| formula | symmetry | method | cell volume per atom [A^3/atom] | experiment |
|---|---|---|---|---|
| Ca2Bi2O7 | P3121 | DFT-r2SCAN | 14.1 | - |
| Y<sub>3</sub>Ga<sub>2</sub>Te<sub>2</sub> | P-6m2, #187 | r2SCAN+rVV10 | 25.7 | - |
| ZnGaHfN<sub>3</sub> | Cc, #9 | DFT-PBEsol | 12.6 | - |
| LiPaN<sub>2</sub> | P2/m, #10 | DFT-r2SCAN | 14.8 | - |
| Mg<sub>7</sub>Zn<sub>8</sub>In<sub>5</sub>N<sub>5</sub>S<sub>15</sub> | Pmc2<sub>1</sub>, #26 | DFT-r2SCAN | 19.3 | - |
| LaReN<sub>2</sub> | P4/mmm, #123 | DFT-r2SCAN | 14.2 | - |
| Nb<sub>3</sub>In | P4/mmm, #123 | DFT-r2SCAN | 18.9 | Nb3In (Pm-3n): volume 18.64 Å³/atom (diffraction) |
| Sr2Al2SiO7 | P-421m | DFT-r2SCAN | 13.4 | - |
| Zr6CoGe2 | P-62m | DFT-r2SCAN | 19.6 | - |
| BaCuAlSi2S7 | P31 | DFT-r2SCAN | 22.0 | - |
| Ir3DySi2 | Imma | DFT-r2SCAN | 15.9 | - |
| Ni<sub>5</sub>ZnSi<sub>2</sub> | Cmmm, #65 | DFT-r2SCAN | 10.8 | - |
| 2H delafossite CuGaO<sub>2</sub> | - | r2SCAN+U | 10.9 | CuGaO2 (R-3m): volume 11.32 Å³/atom (diffraction) |
| In<sub>3</sub>ClF<sub>2</sub> | P4/nmm, #129 | r2SCAN+rVV10 | 22.3 | - |
| Sn<sub>2</sub>Nb<sub>2</sub>O<sub>7</sub> | C2/m, #12 | DFT-r2SCAN | 14.3 | - |
| ordered Sn<sub>0.875</sub>Ge<sub>0.125</sub>O<sub>2</sub> | Immm, #71 | DFT-r2SCAN | 11.7 | - |
| Pt<sub>2</sub>InSn | P-6m2, #187 | DFT-r2SCAN | 20.3 | - |
| Fe<sub>5</sub>Co<sub>4</sub>Al | P4/mmm, #123 | DFT-r2SCAN | 11.6 | - |
| MnFe<sub>5</sub>Rh<sub>2</sub> | Pn-3m, #224 | DFT-r2SCAN | 12.9 | - |
| Mn<sub>2</sub>Fe<sub>3</sub>Ge | P6<sub>3</sub>/mmc, #194 | DFT-r2SCAN | 13.2 | - |
| Mg2TiO4 | Cmmm | DFT-r2SCAN | 10.7 | - |
| Nb<sub>2</sub>WB<sub>2</sub> | P4/mbm, #127 | DFT-r2SCAN | 12.3 | - |
| ScZrTiOs2Ir | P4mm | DFT-r2SCAN | 16.3 | - |
| Ta3C2 | P-3m1 | DFT-r2SCAN | 12.7 | - |